DFT results

| compound | symmetry | method | result | observed |
|---|---|---|---|---|
| C1 Si1 | Pnnm, orthorhombic | HSE | calculated direct gap Eg^dir 3.75 eV | C1 Si1 (3C, F-43m): smallest direct gap = 6.0 eV (298 K) |
| Cs1 Cu1 Ge1 Te3 | P4cc, tetragonal | HSE | calculated direct gap Eg^dir 1.42 eV; ρ 4.62 g/cm^3; energy relative to the most stable decomposition products 33 meV/atom | - |
| Mn1 O3 Ra1 | P6₃/mmc, hexagonal | HSE | calculated direct gap Eg^dir 4.00 eV | - |
| Sc3Hf6Ir6PdPt2Bi3Sb6 | Imm2 | r²SCAN | calculated direct gap Eg^dir 0.55 eV | - |
| Ga1 Li5 Ni4 O12 Ti2 | C2, monoclinic | HSE | calculated direct gap Eg^dir 4.24 eV | - |
| langbeinite-type K₂Ni₂(SO₄)₃ | - | r2SCAN+U | calculated direct gap Eg^dir 4.25 eV | - |
| Ag1 As1 In2 Te2 | I4̄m2, tetragonal | HSE | calculated direct gap Eg^dir 0.52 eV; calculated SOC-corrected band gap 0.32 eV | - |
| As4 Ga1 Ge1 In1 Zn1 | Pc, monoclinic | HSE | calculated direct gap Eg^dir 0.88 eV; ρ 5.35 g/cm^3; energy relative to the most stable decomposition products 15 meV/atom | - |
| Ag3 Na1 Se6 Ti2 | P31m, trigonal | HSE | calculated direct gap Eg^dir 1.25 eV | - |
| As2 Hg1 Mg2 | I4₁/acd, tetragonal | HSE | calculated direct gap Eg^dir 0.82 eV | - |
| As2 Ni1 O4 | P4₂/mbc, tetragonal | r2SCAN+U | calculated direct gap Eg^dir 3.33 eV; calculated SOC-corrected band gap 3.17 eV | - |
| Ac2CuSbSe5 | Pnma | HSE | calculated direct gap Eg^dir 1.40 eV | - |
| Cs2 O1 | Pn3̄m, cubic | HSE | calculated direct gap Eg^dir 0.60 eV; calculated SOC-corrected band gap 0.58 eV | Cs2 O1 (R-3m): smallest direct gap = 2.2 eV (powder, 4.2 K, optical absorption), band gap = 2.0 eV |
| Si7N9 | P21/m | HSE | calculated direct gap Eg^dir 2.68 eV | - |
| Br2 Ca2 Te1 | R3m, rhombohedral | HSE06+D3 | calculated direct gap Eg^dir 3.82 eV; ρ 3.95 g/cm^3; energy relative to the most stable decomposition products 11 meV/atom | - |
| Al2 Br4 Cl2 F4 H14 Mg2 O14 Zn5 | P1̄, triclinic | HSE | calculated direct gap Eg^dir 3.11 eV; calculated SOC-corrected band gap 2.94 eV | - |
| GeWO5 | P-1 | r2SCANh | calculated direct gap Eg^dir 4.21 eV; calculated SOC-corrected band gap 4.05 eV; ρ 7.70 g/cm^3; energy relative to the most stable decomposition products 73 meV/atom | - |
| Mg3GeTe | R3m | HSE | calculated direct gap Eg^dir 1.69 eV | - |
| Cd1 Cs2 Sn1 | P4₂/m, tetragonal | HSE | calculated direct gap Eg^dir 1.07 eV | - |
| TiNb2O7 | P1 | HSE | calculated direct gap Eg^dir 3.71 eV; calculated SOC-corrected band gap 3.70 eV; ρ 4.35 g/cm^3; energy relative to the most stable decomposition products 4 meV/atom | TiNb2O7 (monoclinic, C2/m): density = 4.34 g/cm³ |
| BaHfN2 | P4/nmm | r²SCAN | calculated direct gap Eg^dir 1.69 eV | smallest direct gap = 2.18 eV (298 K, diffuse reflectance) |
| Tl3Ti(AsO4)3 | P213 | HSE | calculated direct gap Eg^dir 3.41 eV | - |
| Ga1 Li1 N1 | P3̄m1, trigonal | HSE | calculated direct gap Eg^dir 2.83 eV | - |
| O16 Se7 Sr2 | P1, triclinic | HSE | calculated direct gap Eg^dir 4.73 eV; calculated SOC-corrected band gap 4.63 eV | - |
| CsCl-type NH₄Cl | P4̄3m, cubic | HSE | calculated direct gap Eg^dir 6.52 eV | - |
| Al1 O4 Tl5 | P2₁/c, monoclinic | HSE | calculated direct gap Eg^dir 2.50 eV | - |
| Ir1 P1 Te1 | P2₁3, cubic | HSE | calculated direct gap Eg^dir 2.24 eV | - |
| As2SeS2 | C2/m | HSE | calculated direct gap Eg^dir 1.62 eV; calculated SOC-corrected band gap 1.40 eV | As2SeS2 (amorphous): optical gap = 1.79 eV (298 K, photon energy where absorption coefficient is about 8 cm-1, optical transmission) |
| Ag2BeSiO4 | I-4 | HSE | calculated direct gap Eg^dir 3.08 eV | - |
| Be4 S1 Te4 Zn1 | R3m, rhombohedral | HSE | calculated direct gap Eg^dir 2.42 eV; calculated SOC-corrected band gap 2.11 eV; ρ 4.89 g/cm^3; energy relative to the most stable decomposition products 59 meV/atom | - |
| Ge1 N1 Nb1 O5 W1 | Cc, monoclinic | r2SCANh | calculated direct gap Eg^dir 1.97 eV; ρ 6.51 g/cm^3 | - |
| Cs2AgIn2GaTe6 | C2/c | HSE | calculated direct gap Eg^dir 1.97 eV | - |